Computed values

formula, symmetry, system, method, remark, result, experimental value
orthorhombic Cu₂GeSe₃, "Imm2, #44", -1% biaxial strain in the (001) plane, BEEF-vdW, -, average volume per atom 23 A^3/atom, "unstrained Cu2GeSe3 (Cc): volume 21.48 Å³/atom (293 K, diffraction)"
tin indium telluride (SnIn₄Te₇), "P3̄m1, #164", -, r2SCAN, doubtful: it includes the strain energy of another functional's geometry, E_f -0.4 eV per atom, -
BaAg2SiSe4, I-42m, -, HSE06, -, a-axis length 7.098 Å; lattice constant c 8.419 Å; ρ_calc 5.457 g cm⁻³; mean nearest-neighbour distance 2.525 Å; min. Ba–1NN distance 3.399 Å; distance from barium to the furthest atom in its first coordination sphere 3.470 Å, "a = 7.066, c = 8.233 Å (tetragonal), density 5.631 g/cm³ (tetragonal, calculated from X-ray cell)"
tantalum titanium nitride (TaTi₂N₃), "Amm2, #38", -, BLYP, doubtful: it includes the strain energy of another functional's geometry, E_f -1.4 eV per atom, -